Simulation summary

BInIrNi₂ (space group P4/mmm, tetragonal); PET-OMat-S (machine-learned potential) (remark: without LO-TO splitting); highest zone-center phonon: 693 cm-1
RhYZn (space group Cmcm, orthorhombic); DFT (PBEsol); bulk modulus: 114 GPa
FeSi (space group Pm-3m), +1% biaxial strain in the (001) plane; TPSS; calculated band gap: 0.00 eV [lab value: FeSi (cubic): band gap = 0.06 eV (approximate, at or below 100 K; gap disappears on warming)]
BaIrRhO6 (space group P312), +1% uniaxial strain along [0001]; HSE06 hybrid DFT (remark: without LO-TO splitting); highest zone-center phonon: 723 cm-1
AlAuCaZn (space group Cmc2₁, orthorhombic); r2SCAN meta-GGA; formation energy: -0.55 eV/atom
Ge₂O₃S (space group Cm, monoclinic); rVV10; volume: 14.0 Å³/atom
GaRuTi (space group Imma, orthorhombic); r2SCAN meta-GGA; density of states within about 0.2 eV of the Fermi level: 1.064 states/eV per atom; Drude plasma energy (mean over directions): 3.519 eV; resistivity times mean free path, ρλ (mean over directions): 10.61 10⁻¹⁶ Ω m²
CaF₂ (space group Pnnm, orthorhombic); DFT-LDA; volume: 14.8 Å³/atom [lab value: CaF2 (Fm-3m): volume = 13.59 Å³/atom (diffraction)]
Mg₃SnZn₂ (space group P4/mmm, tetragonal); PET-MAD-S 1.6 (machine-learned potential); elastic constant C44: 14.90 GPa; Poisson's ratio (Hill average): 0.353; longitudinal speed of sound in a polycrystal: 3.852 km/s; transverse speed of sound in a polycrystal: 1.835 km/s; elastic Debye temperature: 228.7 K
V2Ni (space group Fmmm), +1% biaxial strain in the (010) plane; r²SCAN-L; volume: 12.4 Å³/atom
Cu5In (space group P-62m); vdW-DF3-opt1; volume: 12.8 Å³/atom
Ge₂IrSr (space group R3̄m, rhombohedral), +1.5% biaxial strain in the (0001) plane; HSE06 hybrid DFT; volume: 21.4 Å³/atom